Hf$_{3}$N$_{4}$ [R-3m]; optB88-vdW; calculated direct band gap 1.522 eV [experiment: Hf3N4 (I-43d): band gap 1.8 eV (at an unstated temperature, by x-ray absorption and emission)]
FrLiMgTe$_{2}$ [I-4m2], (100)-oriented surface, t$_{film}$ = 11.5 Å; r²SCAN+D3(BJ)-ATM (remark: doubtful: the cells may differ in a second way, such as a distortion that only some of them made, so their differences needn't come from the stated change); calculated direct band gap 1.953 eV